DFT results

InGa₂N₂As [No. 8]
functional: PET-MAD-S 1.6 (machine-learned potential)
atomic volume: 15.9 Å³ per atom

Mg₁₄AgSb [No. 187], uniaxial strain ε = +2% along [0001]
functional: r2SCAN
atomic volume: 22.1 Å³ per atom

NiMn2Zn [P4/mmm]
functional: PBEsol
net magnetization: 1.79 μB per atom

zinc blende ZnS [No. 216]
functional: GW (G₀W₀@PBE)
calculated band gap: 3.11 eV
measured: band gap 3.54 eV (β, 300 K)

CuAlO2 [I-42d]
functional: rigid-ion Morse (force field)
elastic modulus C44: 92.20 GPa

InGaAlSb3 [P3m1]
functional: PBEsol
remark: without LO-TO splitting
highest phonon wavenumber at q = 0 (without LO–TO splitting): 311 1/cm

Ba2MnCdO4 [P4/mmm], +1.2% biaxial strain in the (001) plane
functional: MACE-MPA-0 (machine-learned potential)
elastic strain energy: 1.813 meV per atom
mean in-plane stress (negative in compression): 1.248 GPa

ZrMoC₂ [No. 166], uniaxial strain ε = -2.4% along [0001]
functional: PBE
a: 3.208 Å
unit-cell edge length c: 15.29 Å
density: 7.718 g/cm^3
⟨dNN⟩: 2.227 Å
shortest bond length from Zr to its first coordination sphere: 2.293 Å
distance from zirconium to the furthest atom in its first coordination sphere: 2.293 Å

GeBiSb₃Te₇ [No. 156]
functional: LDA
formation energy per atom: -0.13 eV per atom

BaAg₂GeS₄ [No. 121]
functional: PBEsol
direction-averaged hole mass mh (harmonic mean): 0.495 m_0

YAl₃N₄ [No. 221]
functional: PET-MAD-S 1.6 (machine-learned potential)
atomic volume: 10.3 Å³ per atom

CrTi₆C₄Zr [No. 187]
functional: PBE
net magnetization: 0.20 μB per atom

spinel CdCr₂S₄, biaxially strained by +0.75% in the (001) plane
functional: PBE
remark: without LO-TO splitting
highest phonon wavenumber at q = 0 (without LO–TO splitting): 364 1/cm
measured: unstrained CdCr2S4 (cubic spinel, Fd-3m): highest zone-centre phonon 396 cm⁻¹ (single crystal, Raman scattering)

Pb2ZrTiO6 [Pmm2]
functional: r2SCAN
remark: without LO-TO splitting
highest phonon wavenumber at q = 0 (without LO–TO splitting): 729 1/cm

MoWS2Se2 [P-6m2]
functional: PBE+D3(BJ)
density: 7.496 g/cm^3
⟨dNN⟩: 2.468 Å
a: 3.211 Å
unit-cell edge length c: 12.45 Å
average distance from the Mo site to its 6 nearest neighbors: 2.515 Å

CsBa₂PCl₂ [No. 187]
functional: LAK
electron effective mass: 0.46 m_0

ordered Mg₀.₈₇₅Zn₀.₁₂₅Se [No. 65]
functional: PBEsol
remark: doubtful
direction-averaged hole mass mh (harmonic mean): 0.594 m_0

HfSi₂N₄ [No. 9], uniaxial strain ε = -3.6% along [100]
functional: PBE
direction-averaged hole mass mh (harmonic mean): 2.062 m_0
elastic strain energy: 12.13 meV per atom
σ_uniaxial (tensile > 0): -10.00 GPa

PtTe₂, nanosheet
functional: PBEsol
IP: 4.80 eV

Al5P2As3 [R3m], +1% biaxial strain in the (0001) plane
functional: PBE
electron effective mass: 0.34 m_0

ordered Zn₀.₇₅Cd₀.₂₅S₀.₇₅Se₀.₂₅ [No. 38]
functional: PBE
a: 3.963 Å
cell parameter along the b axis: 8.003 Å
unit-cell edge length c: 11.30 Å
density: 4.483 g/cm^3
⟨dNN⟩: 2.413 Å

Cs2Mg3N2S [P6/mmm]
functional: revPBE
direction-averaged hole mass mh (harmonic mean): 0.438 m_0

CdZnSnO₄ [No. 74], -4.5% strain along the [100] axis, no transverse cell relaxation
functional: PBEsol
σ_uniaxial (tensile > 0): -8.859 GPa

LuInTa2O8 [P2], -1.5% biaxial strain in the (001) plane
functional: r2SCAN
electron effective mass: 1.99 m_0

ZrGeSi₂O₈ [No. 143], at p = 2 GPa
functional: PBE
atomic volume: 18.0 Å³ per atom

CdPbSSe [No. 156]
functional: PBE
formation energy per atom: -0.50 eV per atom

Cr₃GaO [No. 221], at p = 10 GPa
functional: SevenNet-l3i5 (machine-learned potential)
lowest optical-branch frequency at the BZ center (negative for an imaginary mode): -294.2 1/cm

GeZrO₄ [No. 115]
functional: BLYP
formation energy per atom: -2.34 eV per atom

ordered Cd₀.₅Zn₀.₅O [No. 160]
functional: SevenNet-0 (machine-learned potential)
polycrystalline shear modulus in the Voigt-Reuss-Hill approximation: 25.62 GPa
E_VRH: 71.16 GPa
elastic modulus C11: 144.2 GPa
elastic modulus C12: 79.65 GPa
elastic modulus C13: 81.87 GPa
elastic modulus C33: 195.3 GPa

HfSnS2Se2, sheet
functional: HSE06
remark: doubtful: the step to a band edge, which was taken from another method's bands, may not hold here
calculated minimum vertical band gap: 1.080 eV

Ba2SnTiO6 [P4/mmm], +1% biaxial strain in the (110) plane, other dimensions held
functional: rigid-ion Morse (force field)
elastic strain energy: 3.133 meV per atom
mean in-plane stress (negative in compression): 3.643 GPa

ordered Ge₀.₂₅Si₀.₇₅O₂ [No. 47], at p = 10 GPa
functional: PBEsol
direction-averaged hole mass mh (harmonic mean): 1.201 m_0